Calculated properties

WC predicts that Ni3AgCu2Sn2 (space group R3m) (remark: doubtful: it includes the strain energy of another functional's geometry) has an enthalpy of formation of 0.02 eV per atom. r2SCAN+rVV10 gives high-pressure orthorhombic iron tetraphosphide (remark: doubtful) a directional harmonic mean hole mass ⟨1/m_h*⟩⁻¹ of 0.865 m₀. revTPSS gives LuCrB4 (space group Cmmm) (remark: doubtful: it includes the strain energy of another functional's geometry) an enthalpy of formation of -0.77 eV per atom. MACE-MPA-0 (machine-learned potential) predicts that VRh (space group Cmmm) (-1.5% uniaxial strain along [010]) has a mean atomic volume of 13.6 Å^3/atom. Measurements on unstrained VRh (P4/mmm) find a volume of 13.58 Å³/atom (diffraction). HSE06+D3 gives C3H12AlN (space group R3m) (at 1 GPa) a calculated E_gap of 6.76 eV. TM gives MnO (space group P63mc) (on the lattice of CdO) a largest local spin magnetic moment μ_spin of 4.500 Bohr magnetons. Experiment gives unstrained MnO (rock-salt, Fm-3m) an ordered moment of 4.7 μB (for Mn). DFT (LDA) predicts that a free-standing 2D crystal of TaTiS2Se2 (remark: doubtful) has a net magnetic moment μ of 0.00 Bohr magnetons per atom. TM gives Pb3Zn2Te5 (space group Cm) (remark: doubtful: it includes the strain energy of another functional's geometry) an enthalpy of formation of -0.27 eV per atom. r2SCAN+rVV10 gives Sn3Cl4Br2 (space group P-3m1) a directional harmonic mean hole mass ⟨1/m_h*⟩⁻¹ of 1.694 m₀. N12 gives Ti4Mo3 (space group I4/mmm) a mean atomic volume of 15.9 Å^3/atom. MACE-MPA-0 (machine-learned potential) predicts that BaMn2NP (space group Cmcm) (remark: not the ground state) has a lowest optical phonon frequency at Γ (imaginary shown as negative) of 86.61 cm⁻¹. hybrid DFT (HSE06) gives CoAl4Ni2Cu (space group P4mm) a mean atomic volume of 12.1 Å^3/atom.